First-principles data

Sr₂Au₂BiSb (space group P4̄m2, no. 115)
functional: MACE-MPA-0 (machine-learned potential)
volume per atom: 30 A^3/atom

AgIn₅ (space group P4/mmm, no. 123)
functional: optB88-vdW
volume per atom: 25 A^3/atom

TiPt₂S₂Se₄ (space group P3m1, no. 156), pressurized to 4 GPa
functional: optB88-vdW
volume per atom: 20 A^3/atom

laitakarite (Bi₄Se₃), +2% isotropic strain within the (0001) plane
functional: rVV10
volume per atom: 32 A^3/atom
experimental value: unstrained Bi4Se3 (R-3m): volume 30.08 Å³/atom (diffraction)

H-phase Ti₂AlN, +3.38% shear, axes [0001] and [112̄0]
functional: HSE12s
mean density of states in a window of roughly ±0.2 eV centred on EF: 0.366 states/eV per atom
E(ε) − E(0): 6.553 meV/atom
τ_shear: 4.866 GPa

W₃MoS₅Se₃ (space group P3m1, no. 156), +0.8% [112̄0] uniaxial strain
functional: rVV10
remark: without LO-TO splitting
ω_max(Γ): 434 cm-1

B2 YAl
functional: r2SCAN meta-GGA
λep: 0.251
electronic MFP λe (T = 300 K): 10.69 nm

Mo₂CuAl₅ (space group P4/mmm, no. 123)
functional: r2SCAN meta-GGA
unit-cell edge length a: 3.757 angstrom
unit-cell edge length c: 8.217 angstrom
mass density: 5.590 g/cm3
average nearest-neighbor distance ⟨dNN⟩: 2.656 angstrom

In₅GaS₈ (space group I4̄, no. 82), +1% [110] uniaxial strain
functional: HSE06 hybrid DFT
mean density of states in a window of roughly ±0.4 eV centred on EF: 0.226 states/eV per atom
E(ε) − E(0): 0.520 meV/atom
uniaxial stress (tension positive): 0.659 GPa

Pd2PtCu (space group P4/mmm)
functional: DFT (PBEsol)
frequency of the lowest Γ-point optical mode (negative values denote imaginary frequencies): 102.5 cm-1

AuAlTe₂ (space group I4̄2d, no. 122)
functional: AM05
remark: doubtful: the gap is so narrow that the bands may be inverted
harmonic mean of the directional hole effective masses: 0.078 mₑ

La6MnZnN2 (space group I4/mmm), -2.4% biaxial strain in the (110) plane
functional: HSE06 hybrid DFT
mean density of states in a window of roughly ±0.2 eV centred on EF: 0.562 states/eV per atom
spin polarization ratio near the Fermi energy: -30.53 %
maximum local spin moment: 4.772 μB